vdW-DF2 predicts that Hf₄Pd (I4/mmm) (remark: doubtful: it includes the strain energy of another functional's geometry) has an energy of formation of -0.2 eV per atom. PBEsol+DMFT gives GaCoF₆ (R3̄) (at 5 GPa) a largest lasting moment of a d shell in the paramagnet of 3.812 μB and a largest instantaneous moment of a d shell of 3.834 μB. r²SCAN predicts that CoNi₃In₂ (Cm) has a density of states within about 0.4 eV of the Fermi level of 0.778 states/eV per atom, a spin polarisation near the Fermi level of -33.77 % and a largest spin moment on one atom of 1.650 μB. LDA gives YMgAsO (P4/nmm) a hole mass (harmonic mean over directions) of 0.458 m_e. PBEsol predicts that Nb₂MoO₈ (Cmm2) has a volume of 14 Å³ per atom. optB88-vdW predicts that CuGaSiSe₄ (Aem2) (remark: doubtful: it includes the strain energy of another functional's geometry) has an energy relative to the I-4 order of 36.95 meV/atom. MACE-MPA-0 (machine-learned potential) gives CdSnAsSb (Cc) (-1% uniaxial strain along [001]) an energy relative to the unstrained cell of 0.324 meV/atom and a uniaxial stress, positive in tension of -0.324 GPa. evGW0@r2SCAN gives C2Cl4N3P (Cmcm) (at 1 GPa) a calculated smallest direct gap of 6.486 eV. LAK predicts that Zr₃Ru₂Pt (P4/mmm) (remark: doubtful) has a density of states within about 0.2 eV of the Fermi level of 0.588 states/eV per atom. TPSS predicts that SiSe2 (C2221) (remark: doubtful) has a hole mass (harmonic mean over directions) of 2.731 m_e. r²SCAN gives Ru4NbC3N2 (R-3m) a density of states within about 0.2 eV of the Fermi level of 0.689 states/eV per atom. rigid-ion Morse (force field) predicts that ZrO2 (P42/nmc) (remark: doubtful) has a volume of 11 Å³ per atom. Experiment gives it a volume of 11.16 Å³/atom (diffraction).